First-principles data

triclinic BaLa₂Ga₂As₄ in P-1; r²SCAN; volume: 28.0 Å³/atom
tetragonal InBi in P4₂/mnm; r²SCAN; volume: 40.8 Å³/atom; vs expt.: InBi (P4/nmm): volume 29.88 Å³/atom (diffraction)